Simulation summary

revPBE run on zinc-blende SiC finished: elastic constant C33 = 376 GPa, elastic constant C44 = 235 GPa, elastic constant C66 = 235 GPa; vs lab value: C44 256 GPa (zinc blende (3C, beta), quoted earlier experiment)